Calculated properties

r2SCAN+D3(BJ) run on SnSSe in C2/m, No. 12 finished: computed band gap = 1.0 eV; vs lab value: SnSSe (alloy, P-3m1): band gap 1.59 eV (nanostructure, diffuse reflectance)
PBEsol run on Co4SiGe3 in Cm, No. 8 finished: shortest distance between two atoms = 2.300 Å
LDA run on (11-20)-oriented Mg2SSe surface in R3m, No. 160, film thickness 18.2 Å finished: surface energy = 0.6 J/m²
MACE-MPA-0 (machine-learned potential) run on (100)-oriented CoNiCu surface in I4mm, No. 107, film thickness 4.9 Å finished: surface energy = 2.0 J/m²
LDA run on In2AlP2As in P3m1, (11-20) surface, 6.2 Å film finished: ionization energy = 5.5 eV
PBEsol run on Be2Zn3CdTe6 in P1, No. 1 finished: bulk modulus = 51 GPa
PBEsol run on (100)-oriented TiSnO4 surface in Pmn21, No. 31, film thickness 9.2 Å finished: surface energy = 1.5 J/m²
PBEsol run on HfGeSiN4 in Cc, No. 9 finished: electron effective mass = 0.35 electron masses